Computed values

Task: estimate the DFT-HSE06 result for C14 Al2Hf.
Answer: unit-cell edge length a 5.243 angstrom and c-axis length 8.672 angstrom
In the lab, it shows a = 5.25, c = 8.68 Å.